Calculated properties

| Crystal | Space group | System | Method | Remark | Atomic volume [Å³/atom] | experiment |
|---|---|---|---|---|---|---|
| ZrTeS4 | P2/m | - | r²SCAN+rVV10 | - | 23.8 | - |
| rhombohedral germanium(II) telluride | - | - | PBEsol | - | 26.2 | GeTe (Fm-3m): volume = 27.27 Å³/atom (diffraction) |
| Cu₂Al₂S₃Te | C2 | (100)-plane biaxial strain: +1.5% | LDA | - | 19.8 | - |
| Sc₃Te₂S₂ | C2/m | - | r²SCAN | - | 23.8 | - |
| Hg₂Zn₃STe₄ | R3m | - | r²SCAN+rVV10+SOC | - | 28.7 | - |
| Zr₃Ir₆FeCo₂ | C2/m | - | PBEsol | not the ground state | 14.5 | - |
| Sc₅AgS₈ | F4̄3m | - | PET-OMAD-S+D3(BJ) (machine-learned potential) | - | 20.7 | - |
| wurtzite cadmium(II) selenide | - | - | bond-order (force field) | - | 27.6 | volume = 28.05 Å³/atom (diffraction) |
| CaAuP | P63/mmc | - | HSE06 | - | 20.9 | volume = 20.47 Å³/atom (diffraction) |
| SrCO₃ (strontium carbonate) | R3m | - | r²SCAN | - | 12.8 | SrCO3 (Pnma): volume = 12.95 Å³/atom (diffraction) |
| Mg2HgZnS4 | I-42m | - | vdW-DF2 | - | 24.4 | - |
| Hf₅Pt₃ | P4̄m2 | - | HSE06 | - | 18.7 | - |
| ZnMn₄S₂Te₃ | R3m | - | LDA | - | 23.5 | - |
| La₂LuY₃Bi₆ | C2/m | - | PBEsol | - | 31.7 | - |
| LaAuZn₂Sn | I4mm | - | AM05 | - | 21.5 | - |
| Nb2RuNi | P4/mmm | - | PBEsol | - | 14.6 | - |